DFT results

Hf3Zr3Ru4Ir2 (space group P4/mmm, #123), (1,1) superlattice by WC → electronic density of states near the Fermi level (within about 0.4 eV) 0.605 states/eV per atom
PuGaSn (space group P6/mmm, #191), (1,1) superlattice by r2SCAN-L → computed electronic band gap 0.00 eV
HfZr6In (space group P-6m2, #187) by DFT (PBEsol) → formation energy -0.11 eV/atom
Nb2S (space group P4/nmm, #129) by rVV10 → average volume per atom 18.0 A^3/atom
SbNbO4 (space group Cmc2_1, #36) by MS0 → threshold energy for strong absorption (10 per micrometer) 3.142 eV, reflectivity R(λ = 589 nm) 19.11 %, optical constant n at 589 nm 2.553, imaginary part of the refractive index at 589 nm 0.000, optical constant n at 193 nm 1.857, imaginary part of the refractive index at 193 nm 1.679; vs measured: SbNbO4 (stibiocolumbite, Pna21): refractive index = 2.4588 (single crystal, at 589 nm, greatest principal value)
body-centered cubic metallic silver by DFT (PBEsol) → average volume per atom 16.8 A^3/atom; vs measured: Ag (Fm-3m): volume = 17.06 Å³/atom (diffraction)
2H-tantalum disulphide (space group P6_3/mmc, #194) by rSCAN → electronic density of states near the Fermi level (within about 0.4 eV) 0.615 states/eV per atom
NiPtCu6 (space group I4mm), 1 + 1 superlattice by r2SCAN meta-GGA → electronic density of states near the Fermi level (within about 0.4 eV) 0.378 states/eV per atom
CaPtSi (space group P4/nmm, #129) by r2SCAN meta-GGA → mass per unit volume 7.119 g cm⁻³, mean NN distance 2.689 Å, a-axis length 4.282 Å, c-axis lattice parameter 6.697 Å, average distance between Pt and its 4 nearest neighbours 2.490 Å
rutile NbO2 (space group P42/mnm) by DFT (PBEsol) → formation energy -2.62 eV/atom; vs measured: formation enthalpy = -797 kJ/mol (rutile type)
Ga4TeSeS2 (space group P3m1), 1 + 1 superlattice by r2SCAN+D3(BJ) → average volume per atom 24.4 A^3/atom
VIrNiSi3 (space group R3m) by DFT-LDA → computed electronic band gap 0.24 eV
HgZn2SeTe2 (space group C222, #21) by DFT (PBEsol) → formation energy -0.25 eV/atom
cobalt monoselenide, isolated sheet, bilayer, parallel stacking, Se over Se by HSEsol → electronic density of states near the Fermi level (within about 0.2 eV) 0.530 states/eV per atom
LaRu2AsSi (space group I4mm, #107) by optB88-vdW → computed electronic band gap 0.00 eV
Ir4GaSn2Pb (space group P-6m2), 2 + 2 superlattice by vdW-DF-cx → electronic density of states near the Fermi level (within about 0.4 eV) 0.488 states/eV per atom
CaTlSCl, isolated sheet, two monolayers stacked with a 180° twist, thallium above sulfur by HSE12s (remark: doubtful) → ionization potential (IP) 7.57 eV
Te2Se, isolated sheet, 180°-twisted bilayer, Te-on-Te stacking by HSE06+D3 → computed electronic band gap 0.65 eV
huanzalaite (magnesium wolframate) by HISS → hole effective mass m_h* harmonically averaged over directions 2.274 m_0
ZrTiTe2 (space group P-6m2), 3 + 3 superlattice by r2SCAN meta-GGA → reflectivity R(λ = 589 nm) 44.61 %, optical constant n at 589 nm 3.465, imaginary part of the refractive index at 589 nm 2.256, optical constant n at 193 nm 1.855, imaginary part of the refractive index at 193 nm 2.143
lutetium oxide bromide, isolated sheet, two monolayers stacked with a 180° twist, bromine above oxygen by HSE06+D3 → electron affinity (EA) 2.83 eV
TaSi2 (space group Fddd) by r2SCAN+D3(BJ)+SOC → average volume per atom 14.3 A^3/atom; vs measured: TaSi2 (P6422): volume = 14.47 Å³/atom (diffraction)
Ti2GaO (space group P63/mmc) by DFT-LDA → electronic density of states near the Fermi level (within about 0.4 eV) 0.643 states/eV per atom
WCo5 (space group Cmmm, #65) by DFT (PBEsol) → mass per unit volume 12.14 g cm⁻³, mean NN distance 2.448 Å, a-axis length 3.529 Å, lattice constant b 10.51 Å, c-axis lattice parameter 3.528 Å, average distance between Co and its 12 nearest neighbours 2.486 Å